First-principles data

An interstitial Ag atom in Sn2Mg2As3P in C2 was studied in r2SCAN meta-GGA (remark: may include the filling of a band), where its E_b of one added Ag atom equals -1.85 eV. LiSnTe2 in R-3m was studied in r²SCAN+rVV10, where its K_0 equals 38 GPa. Within r2SCAN meta-GGA, the NbScN2 (10-11) surface in P6_3/mmc is found to have an E_surf of 2.57 J/m^2. the spinel CdY2S4 (100) surface was studied in r²SCAN+rVV10, where its EA (semi-local DFT) equals 4.42 eV and its E_vac − E_VBM (semilocal DFT) equals 5.96 eV. Within r2SCAN meta-GGA, Ti3Zr2Ge4 in P2_1/c is found to have a total magnetic moment per atom of 0.00 Bohr magnetons per atom. Ca2InPN4 in Pmn21 was studied in a calculation of effective masses (r²SCAN on HSE06's structure, without spin-orbit coupling), where its vertical energy spacing from the valence band edge to the next band below equals 0.45 eV. Within r2SCAN meta-GGA, Ta3ScC4 in Cmmm is found to have a crystallographic density D_x of 11.67 g/cm^3, a formation energy with respect to competing phases of -1 meV/atom, a cohesive energy (E_coh) of 8.07 eV per atom and a DOS at the Fermi level of 0.27 per eV per atom. AgAuTeS3 in P21/m was studied in r2SCAN meta-GGA, where its ΔE_f equals -0.08 eV per atom. Within r2SCAN meta-GGA, the (10-14) surface of LaCuO3 in R-3c (remark: on (10−14), next to La and O) is found to have a r2SCAN H2* dissociation barrier of 0.69 eV, a dissociative adsorption barrier of gas-phase H2 (r2SCAN) of 0.6 eV, a r2SCAN final-state (FS) energy of H2 split into neighbouring adsorbates of 0.58 eV and a H2 dissociation TS energy (r2SCAN) of 0.60 eV. Within r²SCAN+rVV10, RbSn3As3 in Pnma is found to have a ΔE_f of -0.33 eV per atom. the Ti4N (001) surface in C2/m was studied in the study of a molecule's splitting in DFT (r²SCAN, on a path from the gas that only a learned potential relaxed) (remark: on (001)), where its dissociative adsorption barrier of gas-phase H2 (r2SCAN) equals 0 eV. V2WO6 in P42/mnm was studied in r²SCAN+U, where its volume equals 10.7 Å3/atom. In experiments on it, the volume is 10.54 Å³/atom (diffraction).